Formula  Space group  Case  Functional  Calculated band gap [eV]  experiment
tetragonal Co3PtNiSi5  P4mm, tetragonal  -  DFT (r2SCAN)  0.00  -
hexagonal Fe5Ni  P-6m2, hexagonal  -  DFT (LDA)  0.00  -
Ruddlesden–Popper Ba3Zr2O7  -  -  TPSS  3.28  -
orthorhombic ZrW2N3  Immm, orthorhombic  -  MS2  0.00  -
ScAuF4  R-3m  -  mBJ  2.40  -
rhombohedral ordered MgS0.5Se0.5  R3m, rhombohedral  -  DFT-PBEsol  2.60  -
trigonal CdHfNSb  P3m1, trigonal  -  HSEsol  0.64  -
rhombohedral Mn2PI  R-3m, rhombohedral  -  DFT (r2SCAN)  1.46  -
cubic perovskite caesium lead fluoride  -  -2% isotropic strain within the (001) plane  WC  2.50  -
rhombohedral Nb2Si3C5  R3m, rhombohedral  +2% uniaxial deformation along [0001], cell otherwise fixed  revTPSS  0.00  -
rhombohedral Ga4Al3As7  R3m, rhombohedral  -  DFT-PBEsol  0.78  -
rhombohedral RbBe2BO3F2  R32, rhombohedral  keeping the CsBe2BO3F2 lattice  HSE06@PBE  7.44  unstrained RbBe2BO3F2 (R32): optical gap = 8.18 eV (UV absorption edge)
MgCd3  Pm-3m  -  DFT-PBE  0.00  MgCd3 (DO_19, P63/mmc): band gap = 0 eV (a metal, no gap)
SnBiSbSe4  -  2D form  WC  0.47  -
SnSSe  -  2D form, uniaxial strain of +2.25% in the sheet plane, transverse to the shortest primitive vector, no Poisson relaxation  DFT (LDA)  0.63  -
NbMoSe4  -  2D form, ε_biax = -1.6% in plane  LDA (VWN)  0.00  -
orthorhombic ReWMo2O12  Imm2, orthorhombic  -  DFT (LDA)  0.00  -
ScGaAl2N4  Pm  +1.6% biaxial strain in the (001) plane  GW (G0W0 from PBE)  3.98  -
orthorhombic ordered Ge0.3Si0.7  Imm2, orthorhombic  -  DFT-PBE  0.52  Ge0.3Si0.7 (alloy, amorphous): optical gap = 1.55 eV (film, hydrogenated (a-Si1-xGex:H), glow discharge)
tetragonal ordered W0.5Mo0.5O3  P4mm, tetragonal  at 9 gigapascals  DFT-PBEsol  0.17  -
In2Ga2SSe3  -  2D form, ε_biax = +1.5% in plane  GLLB-SC  2.68  -
SnSi2O6  C2  -  HSE06@PBE  5.35  -
orthorhombic Mg2TlAlI8  Cmmm, orthorhombic  -  DFT-PBEsol  0.39  -
monoclinic ordered Ge0.5Si0.5O2  Cm, monoclinic  ordered Cm structure with 50% unlike-atom pairs  hybrid DFT (HSE06)  5.90  -